Computed values

AuCuSn (I4/mmm, No. 139), +1.2% uniaxial strain parallel to [100] by r²SCAN -> lattice parameter c 12.72 Å, crystallographic density Dx 11.55 g/cm3, avg. NN distance rNN 2.681 Å, shortest center-to-vertex distance in the Au coordination polyhedron 2.643 Å, longest Au bond length in the first coordination shell 2.942 Å, average strain perpendicular to the loading direction -0.380 %
B2 HfRu (Pm-3m, No. 221) by r²SCAN -> electronic density of states near the Fermi level (within about 0.2 eV) 0.182 states/eV per atom, mean Fermi velocity ⟨vF⟩ 7.856 10⁵ m/s
potassium hexafluorobromate(V) (KBrF6) (R-3m, No. 166) by GGA-PBEsol -> atomic volume 16 Å³ per atom
Al4CuIr3 (P2/m, No. 10) by PET-MAD-S 1.6 (machine-learned potential) -> enthalpy of formation -0.8 eV/atom
Br4Cs2I2V (I4/mmm, No. 139) by GGA-PBEsol (remark: doubtful: the cells may be in different spin or electronic states, so their differences needn't come from the stated change) -> electronic density of states near the Fermi level (within about 0.2 eV) 0.762 states/eV per atom
Nb3Te2 (I4/mmm, No. 139) by PBEsol+DMFT -> maximum PM-phase persistent d-shell moment 0.064 Bohr magnetons, largest equal-time local magnetic moment of any d shell 1.748 Bohr magnetons, mass enhancement m*/m 1.097
Cd2HfZrN4 (P2/m) by HISS+SOC -> lowest optical-branch frequency at the BZ center (negative for an imaginary mode) 72.26 cm^-1
AlP5Sb4 (I-4m2, No. 119) by N12-SX -> calculated band gap 0.0 eV
carbon bisulfide (CS2) (Pbcn, No. 60) by HSE06+D3 -> atomic volume 30 Å³ per atom
S8SnTa2W (Cm, No. 8), P = 2 GPa by r2SCAN+D3(BJ) -> a 24.37 Å, b 3.339 Å, lattice parameter c 5.803 Å, crystallographic density Dx 6.665 g/cm3, avg. NN distance rNN 2.448 Å, shortest center-to-vertex distance in the Ta coordination polyhedron 2.437 Å
Rb2Sn3Te5 (C2/m, No. 12) by PET-MAD-S 1.6 (machine-learned potential) -> G_Hill 7.89 GPa, Young's modulus (Voigt–Reuss–Hill average) 20.44 GPa, Poisson's ratio (Voigt–Reuss–Hill average) 0.295, longitudinal wave speed cL in a polycrystal 2.344 km/s, aggregate shear-wave velocity VS 1.264 km/s, Debye characteristic temperature from elastic data 123.7 K
FeNi2Te4 (C2/m) by MVS -> electronic density of states near the Fermi level (within about 0.2 eV) 0.772 states/eV per atom, spin polarization near the Fermi level -29.92 %, largest atomic spin magnetic moment 2.449 Bohr magnetons
Mo2N4VZr (P2/m, No. 10), P2/m site ordering, fraction of unlike pairs = 67% by RPA@r2SCAN -> total energy minus that of the P2/m configuration in which 44% of pairs are unlike -2.238 meV per atom
CrLa2MgO6 (R-3, No. 148), +1.6% isotropic strain within the (0001) plane by r2SCAN+SOC -> magnetization M 0.2 Bohr magnetons per atom
CdMg3O6W (R3m, No. 160) by PET-OMat-S (machine-learned potential) (remark: without LO-TO splitting) -> top zone-centre optical mode 627 cm^-1
C6H7N3O3 (P2_1/c, No. 14), +0.8% isotropic strain within the (001) plane by PET-OMat-S+D3(BJ) (machine-learned potential) -> atomic volume 9 Å³ per atom; vs observed: unstrained C6H7N3O3 (P21/c): volume = 8.66 Å³/atom (120 K, diffraction)